Computed values

GeBiSbTe4 [P2/m]
functional: LDA
calculated smallest direct gap: 0.389 eV
measured: GeBiSbTe4 (trigonal, R-3m): band gap = 0.2 eV

Fe1 Pt1 [R3̄m]
functional: PET-OMat-S (machine-learned potential)
volume: 14.1 Å³/atom
measured: Fe1 Pt1 (P4/mmm): volume = 13.80 Å³/atom (diffraction)